At the DFT (LDA) level, Bi$_2$AuAgBa$_2$ (P$\bar{6}$m2, #187) (remark: without LO-TO splitting) shows a highest Γ-point phonon frequency of 138 1/cm.
According to PET-MAD-S 1.6 (machine-learned potential), CrTiRu2O8 (P2/m) (remark: without LO-TO splitting) has a highest Γ-point phonon frequency of 774 1/cm.
At the PET-MAD-S 1.6+D3(BJ) (machine-learned potential) level, rhombohedral TlGa₃AlN₅ (R3m, #160) (remark: without LO-TO splitting) shows a highest Γ-point phonon frequency of 777 1/cm.
According to revPBE, Mg4SnGe (P4/mmm) (remark: without LO-TO splitting) has a highest Γ-point phonon frequency of 293 1/cm.
According to DFT-PBEsol, Al3GaN4 (Pm-3m) (remark: without LO-TO splitting) has a highest Γ-point phonon frequency of 674 1/cm.
According to DFT-PBEsol, ScYSi$_2$O$_7$ (C2, #5) (+2.4% biaxial strain in the (001) plane) (remark: without LO-TO splitting) has a highest Γ-point phonon frequency of 1012 1/cm.
According to PET-OMAD-S (machine-learned potential), K$_4$PBr (R$\bar{3}$m, #166) (remark: without LO-TO splitting) has a highest Γ-point phonon frequency of 216 1/cm.
According to PET-OMat-S+D3(BJ) (machine-learned potential), a sheet of ZrSnSe4 (+6% biaxial strain in its plane) (remark: without LO-TO splitting) has a highest Γ-point phonon frequency of 221 1/cm.
According to DFT-r2SCAN, Ba$_3$NAs (Pm$\bar{3}$m, #221) (+1% uniaxial strain along [111], other dimensions held) (remark: without LO-TO splitting) has a highest Γ-point phonon frequency of 117 1/cm.
According to DFT-PBEsol, ordered Mg$_{0.5}$Cd$_{0.5}$Se (P3m1, #156) (remark: without LO-TO splitting) has a highest Γ-point phonon frequency of 270 1/cm.
At the DFT-PBEsol level, MoVN$_2$ (P$\bar{6}$m2, #187) (remark: without LO-TO splitting) shows a highest Γ-point phonon frequency of 647 1/cm.
According to DFT (LDA), wurtzite Si$_{0.5}$Ge$_{0.5}$ (-1.2% uniaxial strain along [0001]) (remark: without LO-TO splitting) has a highest Γ-point phonon frequency of 420 1/cm. In the lab, Si0.5Ge0.5 (diamond-type random alloy, Fd-3m) shows a highest zone-centre phonon of 490 cm⁻¹ (film, 300 K, Raman scattering).
At the MACE-MPA-0 (machine-learned potential) level, ordered Li$_3$OCl$_{0.5}$Br$_{0.5}$ (P4/mmm, #123) (+2% biaxial strain in the (001) plane) (remark: without LO-TO splitting) shows a highest Γ-point phonon frequency of 572 1/cm.
According to PET-OMat-S (machine-learned potential), PbPd$_2$Sc$_2$ (P4/mbm, #127) (remark: without LO-TO splitting) has a highest Γ-point phonon frequency of 224 1/cm.
At the PET-OMat-S (machine-learned potential) level, In$_2$Pd$_3$ (R$\bar{3}$m, #166) (remark: without LO-TO splitting) shows a highest Γ-point phonon frequency of 181 1/cm.
According to DFT-PBE, ZnCdMgO$_3$ (P3m1, #156) (remark: without LO-TO splitting) has a highest Γ-point phonon frequency of 565 1/cm.